Calculated properties

Within r²SCAN+rVV10, spinel-type HgAl2Se4 is found to have a shear modulus of 27 GPa and a Young's modulus of 72 GPa.
Zr2NiRh5B in I4mm, no. 107 was studied in r2SCAN, where its largest site-resolved magnetic moment equals 0.29 μB, its volume magnetization μ0M equals 0.05 T, its magnitude of the spin polarisation of the Fermi-level density of states equals 30 % and its FM stabilisation energy against the most favourable competing order equals 5 meV per magnetic atom.
Rb2Co2O5 in C2/m, no. 12 was studied in r²SCAN+rVV10, where its total magnetic moment per atom equals 0.00 μ_B/atom.
RbFeO2 in I-42d was studied in r²SCAN+U fit to orders, where its magnon band width W_mag (fit to spin configurations) equals 133 meV, its Weiss temperature θ from a fit to spin-configuration energies equals -1369 K, its magnon velocity from energy mapping equals 41.2 km s⁻¹ and its molecular-field Néel point (fit to ordered spin states) equals 1293 K.
Within r2SCAN, K2AgF6 in I4/mmm, no. 139 is found to have a theoretical density of 3.52 g/cc and an E_coh per atom of 3.09 eV/atom.
Measurements on CrSBr (Pmmn) find an ordered moment of 3.09 μB (for Cr, at 1.8 K, by neutron diffraction, on a powder) and a saturation moment per atom of 0.9167 μB (orthorhombic layered van der Waals, single crystal, in a saturating field, magnetization). CrSBr in Pmmn, no. 59 was studied in r²SCAN+rVV10 (remark: the magnetic order is undecided), where its largest site-resolved magnetic moment equals 2.78 μB, its volume magnetization μ0M equals 0.52 T and its FM stabilisation energy against the most favourable competing order equals 0.0 meV per magnetic atom.
Within r²SCAN+rVV10, Ba4NI4F in Pnnm is found to have a total magnetic moment per atom of 0.00 μ_B/atom.
In experiments on BaBiO2Cl (Cmcm), the band gap is 3.71 eV (powder, UV-vis diffuse reflectance). BaBiO2Cl in Cmcm was studied in QSGW, where its smallest direct gap from quasiparticle self-consistent GW equals 6.14 eV.